DFT results

r²SCAN run on WZ indium monophosphide finished: average volume per atom = 26 A^3/atom [measured: InP (F-43m): volume = 25.27 Å³/atom (diffraction)]
r2SCAN+rVV10 run on HfPtSe₄ [P2/m] finished: orientationally averaged effective hole mass (harmonic average) = 0.372 mₑ
PBE+U run on NaCoHf₂F₁₁ [C2/m] finished: average volume per atom = 14 A^3/atom
SevenNet-0+D3(BJ) (machine-learned potential) run on MgZrTa₂O₈ [Cm] (remark: without LO-TO splitting) finished: ω_max(Γ) = 941 cm-1
PBEsol run on Sb2Se3, sheet, +1% biaxial strain in its plane finished: avg. NN distance rNN = 2.689 Å, vertical height h between the lowest and highest atoms = 5.907 Å, minimum first-shell distance around Sb = 2.609 Å, longest center-to-vertex distance in the Sb coordination polyhedron = 3.011 Å
PW91 run on HfCu₅ [F-43m], at 10 GPa finished: electronic DOS in a window of about ±0.2 eV centered on the Fermi energy = 0.535 states/eV per atom
PBE run on silicon(IV) oxide (SiO₂) [C2/c], -0.8% biaxial strain in the (010) plane finished: conduction-band effective mass = 0.54 mₑ [measured: SiO2 (amorphous): electron mass = 0.5 m_e (film, tunnelling effective mass, thermally grown thin oxide, Fowler-Nordheim tunnelling)]
PBEsol+D3 run on ordered AlP₀.₄As₀.₆ [R3m], on the lattice of Ga5P2As3 finished: theoretical bandgap = 1.2 eV
r²SCAN run on ordered Hf₀.₅Zr₀.₅O₂ [Pc], +1.6% biaxial strain in the (001) plane finished: conduction-band effective mass = 2.26 mₑ
optB88-vdW run on In₂Ga₂P₃As [R3m] finished: theoretical bandgap = 0.2 eV
HSE06@PBE run on YGaAl4N6 [Cm], +4.5% biaxial strain in the (100) plane, other dimensions held finished: theoretical direct gap Eg,dir = 3.440 eV
r²SCAN run on Hf₂TiSnS₈, 2D sheet finished: VBM depth below vacuum = 6.6 eV